First-principles data

AuK2LiS2 [C2/m, #12] by r²SCAN => cell volume per atom 28.8 Å^3/atom
Al3GaO4 [P1, #1], +2.4% uniaxial deformation along [001] by r²SCAN => maximum first-shell Ga–neighbour separation r_max 1.948 Å, avg. transverse strain ε_T -0.770 %
KCuO [I4/mmm] by HSE => cell volume per atom 20.1 Å^3/atom [measured: volume 19.82 Å³/atom (diffraction)]
S6Se2Sn3Ti [C2/m, #12], same cell size and shape as HfSn3S6Se2 by r²SCAN => calculated lowest direct bandgap 0.555 eV
CoHf2N [Cmcm, #63] by GGA-PBEsol => mean density of states in a window of roughly ±0.2 eV centred on E_F 0.703 states/eV per atom
Ti4Ta4SiGe3 [Amm2], +1.2% biaxial strain in the (100) plane by HSE => cell volume per atom 17.1 Å^3/atom
AgScYZn [P4mm, #99] by GGA-PBEsol => bulk modulus B 78 GPa
Hf2Ni3Ru3Zr4 [I4/mmm, #139] by SevenNet-l3i5 (machine-learned potential) (remark: doubtful: the cell and its end members may not have kept one structure) => HfZr2Ru3–HfZr2Ni3 mixing energy (P4/mmm endmembers as reference) 40.89 meV/atom